DFT (r2SCAN) run on MgMo4Al (C2/m, No. 12), biaxial ε∥ = +2.4%, (001) plane finished: atomic volume = 17 A^3/atom
PET-OMAD-S (machine-learned potential) run on aluminum(III) oxide (R3m, No. 160), -3% biaxial strain in (0001), no Poisson relaxation finished: strain-induced change in total energy = 34.30 meV atom⁻¹, ⟨σ∥⟩ (tension positive) = -21.61 GPa
PET-OMat-S (machine-learned potential) run on Hf2S (P63/mmc), +0.5% biaxial strain in the (11-20) plane finished: atomic volume = 20 A^3/atom
RPBE run on Si2CGe (P3m1, No. 156) finished: mean density of states in a window of roughly ±0.4 eV centred on EF = 0.171 states/eV per atom
SevenNet-l3i5 (machine-learned potential) run on MgScGaO4 (R3m, No. 160) finished: VRH shear modulus G = 62.86 GPa, Hill Young's modulus EH = 165.6 GPa, single-crystal elastic constant C11 = 233.7 GPa, single-crystal elastic constant C12 = 120.1 GPa, single-crystal elastic constant C13 = 106.9 GPa, single-crystal elastic constant C33 = 227.6 GPa
RPBE run on Ti4Co5Ni (P4/mmm) (remark: doubtful) finished: net magnetic moment μ = 0.4 μB/atom
PBE+D3(BJ) run on CuBiO2 (P4mm, No. 99) finished: mean density of states in a window of roughly ±0.2 eV centred on EF = 0.193 states/eV per atom, avg. Fermi velocity vF = 5.200 10⁵ m/s
PET-OMAD-S (machine-learned potential) run on MnP-type WP (Pnma) finished: atomic volume = 14 A^3/atom [measured: volume 14.39 Å³/atom (diffraction)]
PET-MAD-S 1.6 (machine-learned potential) run on InCuS (Pma2, No. 28) (remark: doubtful: it includes the strain energy of another functional's geometry) finished: formation energy = -0.2 eV/atom
DFT (PBE) run on CoAg (Pm-3m, No. 221) finished: formation energy = 0.5 eV/atom
DFT (PBEsol) run on molybdenum mononitride (P6_3/mmc, No. 194), uniaxial strain ∥ [11-20]: +0.8% finished: atomic volume = 10 A^3/atom [measured: unstrained MoN (P63mc): volume 10.01 Å³/atom (diffraction)]
DFT (PBEsol) run on PdFeCo3Ni3 (P4mm, No. 99) finished: density = 9.640 g/cm³, mean nearest-neighbour (NN) spacing = 2.471 Å, cell length a = 3.551 Å, c lattice constant = 7.039 Å, average of the 12 shortest interatomic distances from the Pd site = 2.529 Å
RPBE run on bcc elemental tantalum, biaxial ε∥ = +0.5%, (001) plane finished: mean density of states in a window of roughly ±0.2 eV centred on EF = 1.365 states/eV per atom, avg. Fermi velocity vF = 5.766 10⁵ m/s, strain-induced change in total energy = 0.558 meV atom⁻¹, ⟨σ∥⟩ (tension positive) = 1.025 GPa
SCAN run on GeHf2C2Sn (P3m1) (remark: doubtful: it includes the strain energy of another functional's geometry) finished: formation energy = 0.1 eV/atom
hybrid DFT (HSE06) run on Sn3In2O6 (I4/mmm, No. 139) finished: calculated bandgap energy = 0.9 eV
EAM (force field) run on FeCoNi (P3m1, No. 156) finished: atomic volume = 11 A^3/atom